| formula | symmetry | system | functional | remark | result | measured |
|---|---|---|---|---|---|---|
| SnHfO<sub>4</sub> | P2<sub>1</sub>/c, #14 | - | HISS | - | calculated band gap 5.4 eV | - |
| Bi2Sb2S2Te3Se | Cm | - | rVV10 | - | mean atomic volume 31 Å^3/atom | - |
| InCu<sub>4</sub>Re | F-43m, #216 | - | DFT-HSE06 | - | lowest zone-center optical phonon frequency (negative if imaginary) 64.84 1/cm | - |
| AlBiO3 | C2/m | -1% biaxial strain in the (001) plane | DFT-r2SCAN | - | lowest zone-center optical phonon frequency (negative if imaginary) 74.28 1/cm | - |
| ramsdellite TiO<sub>2</sub> | Pnma, #62 | - | PET-OMAD-S (machine-learned potential) | without LO-TO splitting | ω<sub>max</sub>(Γ) 843 1/cm | TiO2 (rutile, P42/mnm): highest zone-centre phonon 826 cm⁻¹ (Raman) |
| ordered Y<sub>2</sub>As<sub>0.5</sub>Sb<sub>0.5</sub>Bi | Cmmm, #65 | - | DFT-HSE06 | - | calculated band gap 0.0 eV | - |
| Nb<sub>2</sub>V<sub>2</sub>CN<sub>3</sub> | Pmm2, #25 | - | PET-OMat-S (machine-learned potential) | - | lowest zone-center optical phonon frequency (negative if imaginary) 154.8 1/cm | - |
| In<sub>3</sub>P<sub>2</sub>As | Imm2, #44 | - | GFN1-xTB (tight binding) | - | lowest zone-center optical phonon frequency (negative if imaginary) 39.71 1/cm | - |
| SnV<sub>3</sub>O<sub>8</sub> | Immm, #71 | - | optB86b-vdW+U | - | net magnetic moment μ 0.2 Bohr magnetons per atom | - |
| AlSrF<sub>6</sub> | Fm-3m, #225 | +3.6% biaxial strain in the (001) plane | r²SCAN+D3(BJ) | - | near-Fermi-level density of states (DOS, window half-width ≈ 0.2 eV) 1.764 states/eV per atom | - |
| TiAl3 | Pmmm | - | DFT-PBEsol | - | near-Fermi-level density of states (DOS, window half-width ≈ 0.2 eV) 0.543 states/eV per atom; free-carrier plasma energy averaged over all directions 4.050 eV; orientationally averaged ρλ figure of merit 14.66 10⁻¹⁶ Ω m² | - |
| Cd<sub>2</sub>BeSeTe<sub>2</sub> | P3m1, #156 | - | PET-OMAD-S (machine-learned potential) | - | K<sub>0</sub> 46 GPa | - |
| wurtzite GaSb | - | - | DFT-r2SCAN | - | lowest zone-center optical phonon frequency (negative if imaginary) 42.35 1/cm; mean κ<sub>lat</sub> (T = 300 K) 30.07 W/m-K; in-plane (⊥ c) lattice thermal conductivity at 300 K 31.33 W/m-K; lattice thermal conductivity (κ<sub>xx</sub> + κ<sub>yy</sub> + κ<sub>zz</sub>)/3 at 300 K with one isotope per element 30.71 W/m-K | GaSb (F-43m): thermal conductivity 36 W/(m K) (300 K, handbook value); GaSb (cubic, F-43m): thermal conductivity 0.33 W/(cm K) (300 K) |
| ordered Hg<sub>0.2</sub>Cd<sub>0.8</sub>S<sub>0.2</sub>Te<sub>0.8</sub> | R3m, #160 | - | MACE-MPA-0 (machine-learned potential) | - | mean atomic volume 35 Å^3/atom | - |
| TiZn<sub>2</sub>O<sub>4</sub> | Imma, #74 | - | DFT-PBEsol | without LO-TO splitting | ω<sub>max</sub>(Γ) 672 1/cm | TiZn2O4 (alloy, Fd-3m): highest zone-centre phonon 721 cm⁻¹ (295 K, polarized Raman) |
| PbAg<sub>2</sub>GeCl<sub>6</sub> | R3, #146 | - | DFT-HSE06 | - | calculated minimum direct band gap 4.402 eV | - |
| Cd5S3Te2 | I-4m2 | -0.75% uniaxial strain along [001] | DFT-HSE06 | without LO-TO splitting | ω<sub>max</sub>(Γ) 265 1/cm | - |
| ordered CdGeAs<sub>0.5</sub>P<sub>1.5</sub> | C2, #5 | +2% uniaxial strain along [100] | DD-r²SCANH | - | calculated minimum direct band gap 1.286 eV | - |
| ordered Mg<sub>0.2</sub>Hg<sub>0.8</sub>S<sub>0.8</sub>Se<sub>0.2</sub> | R3m, #160 | -0.8% biaxial strain in the (0001) plane | DFT-PBEsol | - | energy relative to the unstrained structure 0.956 meV/atom; mean in-plane stress σ<sub>∥</sub> (positive = tensile) -0.752 GPa | - |
| V<sub>2</sub>Zr | I4/mmm, #139 | - | DFT-r2SCAN | - | mean atomic volume 17 Å^3/atom | V2Zr (Fd-3m): volume 17.01 Å³/atom (diffraction) |
| VSi<sub>2</sub> | Fddd, #70 | - | DFT-PBEsol | - | near-Fermi-level density of states (DOS, window half-width ≈ 0.2 eV) 0.491 states/eV per atom; free-carrier plasma energy averaged over all directions 3.225 eV; orientationally averaged ρλ figure of merit 15.58 10⁻¹⁶ Ω m²; E − E(P6422) 25.65 meV/atom | VSi2 (P6222): plasma energy 2.75 eV (Drude fit to optical constants) |
| LiTaIrAl | F-43m | - | PET-OMat-S (machine-learned potential) | - | mean atomic volume 15 Å^3/atom | - |
| TiZn<sub>2</sub>GeO<sub>6</sub> | R3, #146 | - | rigid-ion Morse (force field) | - | K<sub>0</sub> 219 GPa | - |
| Rb<sub>4</sub>H<sub>4</sub>TeS<sub>3</sub> | Cm, #8 | - | DFT-PBEsol | - | directional harmonic mean hole mass ⟨1/m<sub>h</sub>*⟩⁻¹ 3.201 m_e; isotropic shear modulus μ (Hill approximation) 8.49 GPa; modulus of elasticity (Hill average) 21.81 GPa; ν (Hill average) 0.285; isotropic aggregate V<sub>P</sub> 2.969 km s⁻¹ | - |